Calculated properties

MS2 gives hexagonal Au2PdSn (space group P-6m2, hexagonal) (remark: doubtful: it includes the strain energy of another functional's geometry) an E_form of 0.00 eV/atom. DFT (PBEsol) predicts that tetragonal Hf2TiZrN4 (space group I-4m2, tetragonal) (on the lattice of Hf2TiNbN4) has an average DOS within approximately ±0.2 eV of the Fermi level of 0.336 states/eV per atom. DFT (PBEsol) predicts that cubic Ta3NbC4 (space group Pm-3m, cubic) (remark: doubtful) has an average DOS within approximately ±0.2 eV of the Fermi level of 0.315 states/eV per atom. Experiment gives Sc (P63/mmc) at ambient pressure a band gap of 0 eV (a metal, no gap). DFT (PBE) gives hcp scandium (at 2 GPa) a theoretical bandgap of 0.00 eV. When RbI (Fm-3m) at ambient pressure is measured, the band gap is 6.2 eV (at an uncertain temperature). DFT (PBEsol) predicts that NaCl-type rubidium iodide (at 1 GPa) has a theoretical bandgap of 3.94 eV. Experiment gives unstrained Sn (α, Fd-3m) a band gap of 0.0 eV (300 K). DFT (PBEsol) gives α-elemental tin (space group Fd-3m, cubic) (+0.5% biaxial strain in the (001) plane) a theoretical bandgap of 0.00 eV. In experiments on TiO2 (I41/amd), the band gap is 3.2 eV (anatase, bulk value). DFT (PBEsol) predicts that anatase titanium(IV) oxide has a theoretical bandgap of 2.09 eV. DFT (PBEsol) gives rhombohedral lithium hexafluoroarsenate(V) (LiAsF6) (space group R-3, rhombohedral) (remark: doubtful: two programs disagree under PBEsol) a V/N of 12.0 Å³ per atom.